Calculated properties

crystal & symmetry & case & lab value & method & remark & result \\
\hline
Sc$_4$Bi$_3$S & Cmmm, orthorhombic & - & - & hybrid DFT (HSE06) & - & average DOS within approximately ±0.2 eV of the Fermi level 0.311 states/eV per atom \\
TiCoSi & Pnma, orthorhombic & - & - & PBEsol+DMFT & - & largest long-lived d-shell local moment in the paramagnetic state 0.149 μB; highest instantaneous on-site magnetic moment of the d electrons 1.615 μB; quasiparticle mass renormalization 1.255 \\
Hg4ZnSe2Te3 & R3m & +4.5% shear strain between [0001] and [1-100] & - & DFT-LDA & - & E$_{strained}$ − E$_{unstrained}$ 2.467 meV atom⁻¹; shear component of the stress tensor 0.573 GPa \\
hcp Ru & P63/mmc & +0.75% uniaxial strain along [11-20] & unstrained Ru (P63/mmc): volume = 13.55 Å³/atom (diffraction) & DFT (r2SCAN) & - & cell volume per atom 13.6 A^3/atom \\
FePdS$_2$ & P$\bar{6}$m2, hexagonal & at 16 gigapascals & - & DFT-LDA & - & cell volume per atom 12.9 A^3/atom \\
PtAgF$_6$ & R$\bar{3}$, rhombohedral & - & - & PET-MAD-S 1.6 (machine-learned potential) & - & formation enthalpy -1.47 eV atom⁻¹ \\
Ta$_3$Nb$_4$C$_2$N$_5$ & R3m, rhombohedral & - & - & DFT (PBEsol) & - & formation enthalpy -1.04 eV atom⁻¹ \\
Ru2BC & P-6m2 & - & - & EV93 & doubtful: the average over energy may be far from the value at the Fermi level itself, and can even change the other way & average DOS within approximately ±0.4 eV of the Fermi level 0.388 states/eV per atom \\